First-principles data

DFT (PBEsol) run on LaRu3Si2 in P6/mmm, +1.5% biaxial strain in the (0001) plane (remark: doubtful) finished: lattice constant c = 3.513 angstrom, perpendicular strain ε⊥ along the (0001) normal = -2.244 %; vs experiment: unstrained LaRu3Si2 (P6/mmm): a = 5.676, c = 3.558 Å (powder XRD at room temperature)
WC run on CdI2, two-dimensional crystal (remark: without LO-TO splitting) finished: highest-frequency Γ mode without LO–TO splitting = 157 cm^-1
PET-MAD-S 1.6 (machine-learned potential) run on ZrMoN2 in P-6m2, +0.75% isotropic strain within the (0001) plane finished: volume per atom = 11.2 Å^3/atom
DFT (PBEsol) run on Li4Au2PbSn in R3m finished: heat of formation = -0.49 eV per atom
DFT (PBE) run on NiAg2Hg in C2/m, +0.8% biaxial strain in the (100) plane finished: volume per atom = 17.1 Å^3/atom
DFT (PBEsol) run on Ni2In3 in P-3m1, at 8 GPa finished: volume per atom = 16.3 Å^3/atom; vs experiment: Ni2In3 (P-3m1) at ambient pressure: volume = 17.65 Å³/atom (diffraction)
optB88-vdW run on Bi4P2Te5Se in P3m1, -1% isotropic strain within the (10-10) plane finished: volume per atom = 30.9 Å^3/atom
GW (G0W0 from PBE) run on KBr in Pm-3m, at 8 GPa (remark: doubtful: the step to a band edge, which was taken from another method's bands, may not hold here) finished: calculated E_gap = 7.48 eV; vs experiment: KBr (Fm-3m) at ambient pressure: band gap = 7.6 eV
SevenNet-0 (machine-learned potential) run on Zr2NbO6 in P-3m1 finished: frequency of the lowest Γ-point optical mode (negative values denote imaginary frequencies) = 102.1 cm^-1
r2SCAN meta-GGA run on Mg3Se2Te in P63mc finished: volume per atom = 28.6 Å^3/atom
DFT (PBEsol) run on vacancy-ordered double perovskite Cs2SnCl6 in Fm-3m finished: bulk elastic modulus = 11 GPa
GFN1-xTB (tight binding) run on Ga4As3Sb in R3m, -1.6% isotropic strain within the (0001) plane finished: strain-induced change in total energy = 4.783 meV/atom, mean in-plane stress σ∥ (positive = tensile) = -1.922 GPa